DFT results

RhIrO4 (P21/c)
functional: r2SCAN
density: 9.47 g/cm³
energy above competing phases: 6 meV/atom
cohesive energy: 4.96 eV/atom
states at Fermi level: 0.53 per eV per atom

wolframite-type indium orthovanadate (#13)
functional: r2SCAN
volume: 11.0 Å³/atom
measured: InVO4 (Cmcm): volume 13.53 Å³/atom (diffraction)

Re$_{3}$Os$_{4}$Pd (#187)
functional: PBE
magnetic moment: 0.00 μB/atom

GaCrSe$_{3}$ (#160)
functional: r2SCAN+rVV10
formation energy: -0.76 eV/atom

MgGeO$_{2}$(OH)$_{2}$ (#6)
functional: r2SCAN
shear modulus: 103 GPa
Young's modulus: 248 GPa

Co3CrI8 (C2/c)
functional: r2SCAN+U+rVV10
magnetic moment: 0.00 μB/atom

Ge2 Pr1 Ru2 (I4/mmm, tetragonal)
functional: PBE
formation energy: -0.63 eV/atom

Ba$_{2}$LuBeO$_{3}$(BO$_{3}$) (#8)
functional: r2SCAN
formation energy: -3.18 eV/atom

NaLi2P (Pmmn)
functional: r2SCAN
electronic permittivity by r2SCAN: 5.92

ytterbium iron garnet (Yb$_{3}$Fe$_{5}$O$_{12}$)
functional: r2SCAN+U
remark: the magnetic order is undecided
largest atomic moment: 3.97 μB
magnetisation: 0.10 T
lead of parallel spins over the best other order: -124 meV per magnetic atom
measured: saturation magnetisation 0.1555 T (garnet, 298 K)

KInTe$_{2}$ (#140)
functional: PET-OMAD
rise of pressure for each kelvin at fixed volume and 300 K by a learned potential: 1.04 MPa/K

cobalt dibromide (#58)
functional: a study of an altermagnet's splitting in HSE06 (with r2SCAN+U's k-mesh correction)
remark: from a coarse k-mesh
mean altermagnetic splitting in HSE06: 0.060 eV

FeP$_{2}$O$_{6}$ (#98)
functional: r2SCAN+U
volume: 28.8 Å³/atom
measured: FeP2O6 (C2/c): volume 12.09 Å³/atom (295 K, diffraction)

CsVH$_{3}$ (#123)
functional: r2SCAN+rVV10
spin polarisation of a current along its best direction: 41 %
largest altermagnetic splitting: 0.65 eV
mean altermagnetic splitting: 0.215 eV
lead of the best altermagnetic order over the best other: 0.1 meV per magnetic atom

ScSi$_{2}$O$_{4}$(OH)$_{3}$ (#1)
functional: r2SCAN+rVV10
volume: 12.0 Å³/atom

YAgSn (P63mc)
functional: the RPA on formation and cohesion (on PBEsol's orbitals)
remark: from white Sn
formation energy by the RPA: -0.71 eV per atom

α-trimagnesium dibismuthide
functional: HSE06
calculated band gap: 0.24 eV
measured: Mg3Bi2 (amorphous): optical gap 0.15 eV (film, possibly lowered by composition fluctuations, optical measurements)

Ta2OsB2 (P4/mnc)
functional: PBE
shear modulus: 166.5 GPa
Young's modulus: 423 GPa

PbHgF$_{6}$ (#148)
functional: r2SCAN+rVV10
shear modulus: 10 GPa
Young's modulus: 27 GPa

KCuFeF$_{6}$ (#129)
functional: r2SCAN+U
density: 3.60 g/cm³
energy above competing phases: 33 meV/atom

ScVO$_{3}$ (#9), element: V
functional: r2SCAN+U+V (U and V by linear response)
largest moment of an atom by r2SCAN+U+V: 1.55 μB

Mg2CrH8 (I-42m)
functional: PBEsol
magnetic moment: 0.00 μB/atom

CrNiRh (#10)
functional: r2SCAN
density: 9.40 g/cm³
cohesive energy: 4.55 eV/atom
states at Fermi level: 1.176 per eV per atom

Mg$_{3}$Cd$_{2}$O$_{5}$ (#12)
functional: r2SCANh
calculated least direct gap: 3.80 eV
density: 5.77 g/cm³
energy above competing phases: 91 meV/atom